DFT results

CdSb2S4 (R-3m, #166) | SCAN0 | calculated energy band gap 2.00 eV
MgC2 (I4/mmm) | PET-OMAD-S (machine-learned potential) | lowest optical-branch frequency at the BZ center (negative for an imaginary mode) 142.2 cm-1
FeSe (P63/mmc) | PBEsol | density ρ 7.552 g cm⁻³ | average nearest-neighbor distance 2.469 Å | lattice parameter along the a axis 3.733 Å | c 4.913 Å | average Fe-site bond length (6 nearest neighbors) 2.473 Å; vs lab value: density 6.7 g/cm³ (hexagonal, 298 K), a = 3.632, c = 5.91 Å (B8_1)
InCoS2 (P63/mmc) | r2SCAN | average volume per atom 18.5 Å³/atom
CoPd5Si3 (I-4m2, #119) | HISS | average DOS within approximately ±0.2 eV of the Fermi level 0.191 states/eV per atom
spinel CdGa2O4 (Fd-3m), at 4 GPa | MN12-SX | calculated energy band gap 3.56 eV; vs lab value: CdGa2O4 (Fd-3m) at ambient pressure: band gap 3.5 eV (powder, diffuse reflectance)
CsFeF6 (R-3m, #166) | r2SCAN | directionally averaged hole effective mass (harmonic mean) 5.077 mₑ | C11 36.56 GPa | C12 14.83 GPa | C13 5.93 GPa | C33 39.44 GPa | C44 -0.15 GPa
Sr3TaN3 (Cmcm, #63) | SevenNet-0+D3(BJ) (machine-learned potential) (remark: without LO-TO splitting) | ω_max(Γ) 759 cm-1
Al2PAs (R-3m) | r2SCAN | electron effective mass m* 0.22 mₑ
Ca3Cd2As4 (C2/m, #12) | LDA | average volume per atom 22.3 Å³/atom
Y2P (P4/nmm, #129) | vdW-DF-cx | average volume per atom 22.7 Å³/atom
face-centered cubic Ru, (111) biaxial strain, ε∥ = +1%, ε⊥ = 0 | MACE-MPA-0 (machine-learned potential) | elastic strain energy 6.990 meV/atom | mean biaxial stress (tension positive) 7.759 GPa